MoNiSi2 (P21) was studied in GGA-PBEsol, where its volume equals 12.8 Å³ per atom.

As measured, AuSn4 (Aea2) has a volume of 24.84 Å³/atom (diffraction). Within GGA-PBE, η-AuSn4 (Ccce, #68) is found to have a volume of 26.1 Å³ per atom.

In experiments on unstrained CaCH2O3Cl (C2/m), the volume is 11.88 Å³/atom (diffraction). Within GGA-PBE, novgorodovaite (CaCH2O3Cl) ((001) plane strained biaxially by -2%) is found to have a volume of 12.1 Å³ per atom.

In the lab, In0.5Al0.5P (zincblende random alloy, F-43m) shows a smallest direct gap of 2.6 eV (film, low-temperature optical absorption). rhombohedral ordered In0.5Al0.5P (R3m, #160) was studied in HSE03, where its calculated smallest direct gap equals 2.090 eV.

Within revPBE, HfMoO5 (I4mm) is found to have a calculated band gap of 0.89 eV.

Within GGA-PBEsol, MgSb2O5 (Cmcm) is found to have a density of states within about 0.4 eV of the Fermi level of 0.210 states/eV per atom.

hexagonal Nb2W3C2N3 (P-6m2, #187) ((0001) plane strained biaxially by -2%) was studied in r²SCAN, where its volume equals 10.3 Å³ per atom.

rhombohedral Ag6BiSbSe6 (R3, #146) was studied in GLLB-SC, where its hole mass (harmonic mean over directions) equals 0.499 m_e.